{"formula": "cubic PbTiO3", "xc": "GW (G₀W₀@r²SCAN)", "theoretical Eg^dir [eV]": 3.179, "median optical transition energy [eV]": 7.111}
{"formula": "Pb4Zn4Se2Te3S3", "sg": "Pm, monoclinic", "xc": "DFT (PBEsol)", "remark": "doubtful: the cells may differ in a second way, such as a distortion that only some of them made, so their differences needn't come from the stated change", "theoretical Eg^dir [eV]": 0.558}
{"formula": "Ba2ZnO3 (barium zinc oxide)", "sg": "P-3m1, trigonal", "xc": "DD-r²SCANH", "theoretical Eg^dir [eV]": 4.297}
{"formula": "Zn2Si2P3Sb", "sg": "C2, monoclinic", "case": "same cell size and shape as Zn2Si2P3As", "xc": "DFT-LDA", "theoretical Eg^dir [eV]": 0.668}
{"formula": "C5H6N2O4", "sg": "P-1", "case": "+2% biaxial strain in the (010) plane", "xc": "DD-RSH-CAM", "theoretical Eg^dir [eV]": 7.719}
{"formula": "Mg2Hg2Se3S", "sg": "Pm, monoclinic", "xc": "hybrid DFT (HSE06)", "theoretical Eg^dir [eV]": 1.534, "median optical transition energy [eV]": 6.192}
{"formula": "LuTaSe4 (lutetium tantalum selenide)", "sg": "P2/c, monoclinic", "case": "pressurized to 0.5 GPa", "xc": "hybrid DFT (HSE06)", "theoretical Eg^dir [eV]": 1.232}
{"formula": "Na2Zn2AsP", "sg": "P-4m2, tetragonal", "xc": "AM05+SOC", "theoretical Eg^dir [eV]": 0.244}
{"formula": "Ga4P3Sb", "sg": "I-42m, tetragonal", "xc": "HLE17", "theoretical Eg^dir [eV]": 1.250}
{"formula": "Ru4Si3Ge", "sg": "R3, rhombohedral", "case": "ε = +2.4% along [1-100], all other strain components zero", "xc": "r²SCANh", "theoretical Eg^dir [eV]": 0.750}
{"formula": "CdGeI4", "sg": "C2/m, monoclinic", "case": "pressurized to 6 GPa", "xc": "hybrid DFT (HSE06)", "theoretical Eg^dir [eV]": 2.542}
{"formula": "BaCuSb (barium copper antimonide)", "sg": "P6_3/mmc, hexagonal", "case": "biaxial ε∥ = +0.5%, (10-10) plane", "xc": "hybrid DFT (HSE06)", "remark": "doubtful: the gap is so narrow that the bands may be crossed or inverted", "theoretical Eg^dir [eV]": 0.599}
{"formula": "Bi2Ge2O7", "sg": "Fd-3m, cubic", "case": "+1.2% uniaxial strain parallel to [001]", "xc": "hybrid DFT (HSE06)", "theoretical Eg^dir [eV]": 4.403, "orientationally averaged effective hole mass (harmonic average) [m_e]": 2.463, "strain energy per atom [meV atom⁻¹]": 1.210, "uniaxial stress (+ tensile, − compressive) [GPa]": 2.910}
{"formula": "SiTe", "sg": "Cmc2_1, orthorhombic", "case": "Cmc2₁ starting structure", "xc": "BEEF-vdW", "theoretical Eg^dir [eV]": 0.370}
{"formula": "C22H17N", "sg": "C2, monoclinic", "case": "pressurized to 1 GPa", "xc": "TPSSh", "theoretical Eg^dir [eV]": 3.533}
{"formula": "TiSSe", "sg": "I2_12_12_1, orthorhombic", "case": "ε = +2% along [010], all other strain components zero", "xc": "hybrid DFT (HSE06)", "theoretical Eg^dir [eV]": 2.205}
{"formula": "In8P7Sb", "sg": "P-4m2, tetragonal", "xc": "evGW0@r²SCAN", "theoretical Eg^dir [eV]": 0.954}
{"formula": "VS2H", "sg": "R3m, rhombohedral", "case": "ε = +3% along [1-100], all other strain components zero", "xc": "HSE06+D3", "theoretical Eg^dir [eV]": 2.740, "orientationally averaged effective hole mass (harmonic average) [m_e]": 1.265, "strain energy per atom [meV atom⁻¹]": 7.949, "uniaxial stress (+ tensile, − compressive) [GPa]": 6.348}
{"formula": "ZrTi3O8 (zirconium titanium oxide)", "sg": "Pm, monoclinic", "xc": "WC", "theoretical Eg^dir [eV]": 2.638}
{"formula": "C2H2Cl4", "sg": "P2_1/c, monoclinic", "case": "pressurized to 1 GPa", "xc": "DFT-LDA", "theoretical Eg^dir [eV]": 4.859}
{"formula": "cubic Ag3PO4", "case": "+0.8% uniaxial strain parallel to [001]", "xc": "hybrid DFT (HSE06)", "theoretical Eg^dir [eV]": 1.910, "median optical transition energy [eV]": 10.60, "strain energy per atom [meV atom⁻¹]": 0.111, "uniaxial stress (+ tensile, − compressive) [GPa]": 0.408}
{"formula": "SnGe2SeTe2", "sg": "Cm, monoclinic", "xc": "HSE06@PBE", "theoretical Eg^dir [eV]": 0.727}
{"formula": "rutile SnO2", "case": "biaxial ε∥ = +1.5%, (100) plane", "xc": "AM05", "theoretical Eg^dir [eV]": 0.770, "lab value": "unstrained SnO2 (tetragonal, P42/mnm): band gap 3.6 eV"}
{"formula": "PbGe3Te4", "sg": "Pm, monoclinic", "xc": "SCAN0", "remark": "doubtful: the cells may differ in a second way, such as a distortion that only some of them made, so their differences needn't come from the stated change", "theoretical Eg^dir [eV]": 1.788, "median optical transition energy [eV]": 3.280}
{"formula": "AgGa2S3Br", "sg": "Cm", "case": "on the lattice of AgGa2S3I", "xc": "hybrid DFT (HSE06)", "theoretical Eg^dir [eV]": 2.443}
{"formula": "Li2Ga2Se3Te", "sg": "C2, monoclinic", "xc": "RS-DDH", "theoretical Eg^dir [eV]": 3.059}
{"formula": "SnGeSi2O8", "sg": "Pm, monoclinic", "xc": "hybrid DFT (HSE06)", "theoretical Eg^dir [eV]": 4.332, "orientationally averaged effective hole mass (harmonic average) [m_e]": 1.366}
{"formula": "SrCu2O2 (strontium copper oxide)", "sg": "I4_1/amd, tetragonal", "xc": "hybrid DFT (HSE06)", "theoretical Eg^dir [eV]": 3.259, "orientationally averaged effective hole mass (harmonic average) [m_e]": 0.829, "lab value": "optical gap 3.34 eV (at an unstated temperature, by spectroscopic ellipsometry, on a polycrystal)"}
{"formula": "FeC4O4", "sg": "Ibam, orthorhombic", "case": "-2% uniaxial strain parallel to [100]", "xc": "hybrid DFT (HSE06)", "theoretical Eg^dir [eV]": 3.093}
{"formula": "Ba5Bi2OSe", "sg": "P4/mmm, tetragonal", "xc": "hybrid DFT (HSE06)", "theoretical Eg^dir [eV]": 1.052, "Hill-averaged shear modulus GH [GPa]": 20.78, "Hill-averaged Young's modulus [GPa]": 51.92, "stiffness matrix element C11 [GPa]": 65.96, "stiffness matrix element C12 [GPa]": 18.58, "stiffness matrix element C13 [GPa]": 19.19}
{"formula": "K2AlGaS4 (potassium aluminum gallium sulfide)", "sg": "C2, monoclinic", "case": "same cell size and shape as Rb2AlGaS4", "xc": "hybrid DFT (HSE06)", "theoretical Eg^dir [eV]": 4.120}
{"formula": "AgGaS2 (silver gallium sulfide)", "sg": "P3m1, trigonal", "case": "+3% uniaxial strain parallel to [11-20]", "xc": "hybrid DFT (HSE06)", "theoretical Eg^dir [eV]": 1.815, "orientationally averaged effective hole mass (harmonic average) [m_e]": 0.574, "strain energy per atom [meV atom⁻¹]": 1.847, "uniaxial stress (+ tensile, − compressive) [GPa]": 1.128, "lab value": "unstrained AgGaS2 (I-42d): band gap 2.7 eV (300 K, thermal gap)"}